Crystal  Space group  Case  observed  Method  Calculated energy gap [eV]
rock salt ZnO  Fm-3m, cubic  -  ZnO (hexagonal): band gap = 3.3 eV (298 K, direct, approximate)  LDA  0.79
Ta5Pd  Cmmm  -  -  TM  0.00
rhombohedral palladium platinum hydride PdPtH$_6$  R-3, rhombohedral  (10-10) biaxial strain, ε = -0.8%  -  HSE06  0.00
orthorhombic tantalum oxide Ta$_2$O$_5$  Pmmn, orthorhombic  (001) biaxial strain, ε = +3%  unstrained Ta2O5 (Amm2): band gap = 4.0 eV (powder, diffuse reflectance)  DSH  4.42
La2YTl3Se6  C2/m  -  -  rVV10  1.39
Ag2HgHfSTe3  Cm  -  -  r2SCANh  0.96
rhombohedral magnesium zinc oxide MgZnO$_2$  R3m, rhombohedral  at p = 2 GPa  Mg0.5Zn0.5O (alloy): band gap = 4.5 eV (film)  HSE06  3.30
tetragonal Li$_6$SbAs  P4/nmm, tetragonal  2/2 superlattice  -  r2SCAN  1.35
rhombohedral AuGeAs  R3m, rhombohedral  -  -  HLE16  0.74
monoclinic tin silicide SnSi$_3$  Cm, monoclinic  -  -  r2SCAN+rVV10  0.31
rhombohedral sodium yttrium indium bromide NaYIn$_2$Br$_6$  R3, rhombohedral  +1.8% [0001]/[11-20] shear strain  -  HSE06  4.34
tetragonal K$_2$Mg$_2$AsSb  P4mm, tetragonal  -  -  DD-r2SCANH  2.19
rhombohedral strontium lanthanum titanium oxide SrLa$_2$TiO$_6$  R-3, rhombohedral  -  -  HSE06  4.80
triclinic Na$_2$TlBiI$_4$Br$_2$  P1, triclinic  -  -  HSE06  3.10
NaMgBN2  I-4m2  -  -  HSE06  2.93
tetragonal tin zinc telluride Sn$_2$Zn$_3$Te$_5$  I-4m2, tetragonal  -  -  HSE06  0.64